A (010)-oriented surface of monoclinic gallium(III) sulfide (film 9.8 angstroms in thickness) was studied in PET-OMat-S (machine-learned potential), where its surface energy σ equals 0.4 J/m2.

A (11-20)-oriented surface of InGaNSb (space group P3m1) (film 5.8 angstroms in thickness) was studied in PET-OMat-S (machine-learned potential), where its surface energy σ equals 0.3 J/m2.

Within PBE+D3(BJ), Al3PAs2 (space group P3m1) is found to have a calculated smallest direct gap of 1.987 eV.

Experiment gives WSi2 (I4/mmm) a work function of 4.7 eV (300 K). A (0001)-oriented surface of hexagonal tungsten disilicide (space group P6_222) (film 6.6 angstroms in thickness) was studied in PW91, where its workfunction equals 4.4 eV.

A (101)-oriented surface of Ca4SiGe (space group P4/mmm) (film 12.3 angstroms in thickness) was studied in SevenNet-0+D3(BJ) (machine-learned potential), where its surface energy σ equals 0.6 J/m2.

zirconium germanate (space group Cmmm) was studied in DFT (PBEsol), where its cell length a equals 6.537 Å, its b lattice parameter equals 6.678 Å and its lattice parameter c equals 3.060 Å.

Within PBEsol+D3(BJ), a (110)-oriented surface of CdHgTe2 (space group Pmc2_1) (film 11.9 angstroms in thickness) (remark: doubtful: it includes the strain energy of another functional's geometry) is found to have a surface energy σ of 0.4 J/m2.

MgY2C2 (space group P-6m2) was studied in DFT (PBEsol) (remark: doubtful: the average over energy may be far from the value at the Fermi level itself, and can even change the other way), where its mean density of states in a window of roughly ±0.4 eV centred on EF equals 0.267 states/eV per atom.

MgZnF4 (space group I4_1md) was studied in DFT (PBEsol), where its ZnF2–MgF2 mixing energy (P42/mnm endmembers as reference) equals 1.539 meV/atom.

A (010)-oriented surface of hafnium titanate (space group P2_1/m) (film 7.3 angstroms in thickness) was studied in HSEsol (remark: doubtful: the cells may differ in a second way, such as a distortion that only some of them made, so their differences needn't come from the stated change), where its electron affinity (EA) equals 3.5 eV.

Within DFT (r2SCAN), a neutral Mo-on-W antisite in W2MoC3 (space group P-6m2) (24-atom cell) is found to have a mean radial displacement of the defect's first coordination shell (positive outward) of 0.004 Å and a largest displacement magnitude among host-lattice atoms of 0.005 Å.

Within PBEsol+D3(BJ), Sn substituting for Al (next to 1 Ga and 3 Se) in a sheet of Al2InGaTeSe3 (1 in 8) (remark: doubtful: it includes the strain energy of another functional's geometry) is found to have a substitution energy E_sub of 1.5 eV.

Within revPBE, Li2AgSn (space group F-43m) is found to have a mean density of states in a window of roughly ±0.4 eV centred on EF of 0.270 states/eV per atom.

Within hybrid DFT (HSE06), ScInN2 (space group P4/mmm) is found to have a calculated band gap Eg of 1.7 eV.

WMoSi4 (space group Cmme) was studied in DFT (r2SCAN), where its mean density of states in a window of roughly ±0.4 eV centred on EF equals 0.096 states/eV per atom.

NaBaBi (space group P-62m) was studied in HSE03, where its calculated band gap Eg equals 0.8 eV.

When LaAlO3 (R-3c) is measured, the volume is 10.85 Å³/atom (diffraction). Within SevenNet-0 (machine-learned potential), rhombohedral LaAlO3 (space group R-3c) is found to have a mean atomic volume of 11 Å³ per atom.

A two-dimensional (2D) nanosheet of HfSTe (space group P3m1) (3 layers thick) was studied in PBE+D3(BJ), where its mean density of states in a window of roughly ±0.2 eV centred on EF equals 0.226 states/eV per atom.

Within PET-MAD-S 1.6 (machine-learned potential), Pt2Al3 (space group P-3m1) is found to have a mean atomic volume of 16 Å³ per atom.

KMg3ZnAsO3 (space group Amm2) was studied in DFT (PBE) (remark: doubtful), where its hole conductivity effective mass (directional harmonic mean) equals 0.608 m_0.

Cd4Se2STe (space group Amm2) was studied in mBJ, where its average electron effective mass equals 0.18 m_0.

Within RPBE, a two-dimensional (2D) nanosheet of W2Se3S (space group Cm) (1 ML) (remark: doubtful) is found to have an electron affinity (EA) of 3.5 eV.

The neutral Ga vacancy (V_Ga) in InGaTe2 (space group R-3m) (28 atoms per supercell, pure elements as reference) was studied in DFT (r2SCAN) (remark: doubtful: it includes the strain energy of another functional's geometry), where its formation energy E_f equals -0.4 eV.

Si replacing Sb (Si_Sb) (5-fold site) in CuZr2Sb3 (space group P-4m2) (8.33% Si doping) was studied in DFT (PBEsol), where its cell length a equals 3.855 Å, its lattice parameter c equals 8.555 Å, its average distance from the dopant site to its 5 nearest neighbors equals 2.853 Å and its per-atom volume change ΔV/V0 equals -1.175 %.